First-principles data

[r2SCAN+rVV10] ordered Hf0.2Zr0.8S0.6Se1.4 (space group P3m1, trigonal): cell volume per atom = 24.7 Å³/atom
[GGA-PBEsol] delafossite PdCoO2 (space group R-3m, rhombohedral): cell volume per atom = 10.1 Å³/atom
[r²SCAN] ordered Rb2Te0.5Se0.5S2 (space group Cm, monoclinic): cell volume per atom = 32.2 Å³/atom
[optB86b-vdW] Cu3Au-type TiPt3, ε_[111] = -1%, uniaxial: cell volume per atom = 15.1 Å³/atom [expt.: unstrained TiPt3 (Pm-3m): volume 14.80 Å³/atom (diffraction)]
[r²SCAN] CaF2 (space group P4_2/mnm, tetragonal): cell volume per atom = 16.0 Å³/atom [expt.: CaF2 (Fm-3m): volume 13.59 Å³/atom (298 K, diffraction)]
[SevenNet-0 (machine-learned potential)] InAl3NSb3 (space group R3m, rhombohedral): cell volume per atom = 26.2 Å³/atom
[mBEEF] Mo3Cu (space group Pm-3n, cubic): cell volume per atom = 14.3 Å³/atom
[GGA-PBEsol] BaGaSi (space group P-6m2, hexagonal): cell volume per atom = 25.8 Å³/atom
[PET-MAD-S 1.6 (machine-learned potential)] monoclinic WO3 (space group P2_1/c, monoclinic), ε_[010] = +2%, uniaxial: cell volume per atom = 13.7 Å³/atom [expt.: unstrained WO3 (P21/c): volume 13.24 Å³/atom (diffraction)]
[HSE] double perovskite MgLa2GeO6: cell volume per atom = 11.7 Å³/atom
[HSE06+D3(BJ)] Al5N4 (space group R-3m, rhombohedral): cell volume per atom = 8.8 Å³/atom
[HISS+SOC] NaCuC2 (space group P4/mmm): cell volume per atom = 17.5 Å³/atom
[revTPSS] TiNbWAl (space group P4mm, tetragonal), P = 2.5 GPa: cell volume per atom = 16.0 Å³/atom
[PET-OMAD-S (machine-learned potential)] BaScAgSe3 (space group Cmcm, orthorhombic): cell volume per atom = 24.5 Å³/atom
[GGA-PBEsol] Al8N5P3 (space group P3m1, trigonal): cell volume per atom = 13.6 Å³/atom
[DFT-LDA] Al5P2AsN2 (space group I-4m2, tetragonal): cell volume per atom = 15.7 Å³/atom
[MACE-MPA-0 (machine-learned potential)] Zr4LiCu (space group Cmmm): cell volume per atom = 19.9 Å³/atom
[HISS] SrAgGe3 (space group I4mm, tetragonal): cell volume per atom = 21.8 Å³/atom
[rMS-RPBEl] Rb2Pd3Se4 (space group Fmmm): cell volume per atom = 30.8 Å³/atom
[PET-OMAD-S (machine-learned potential)] ScZrRhCu (space group F-43m, cubic), under biaxial strain of +0.75% in the (001) plane: cell volume per atom = 16.8 Å³/atom
[r²SCAN] RbFeF6 (space group R-3m, rhombohedral): cell volume per atom = 15.2 Å³/atom
[HSE] LaScNi2Sn2 (space group P-3m1), at 3 GPa: cell volume per atom = 20.2 Å³/atom
[GGA-PBEsol] RuGa2 (space group Fddd, orthorhombic), P = 4.5 GPa: cell volume per atom = 13.6 Å³/atom
[GGA-PBEsol] Pb4HgS5 (space group R-3m, rhombohedral): cell volume per atom = 24.5 Å³/atom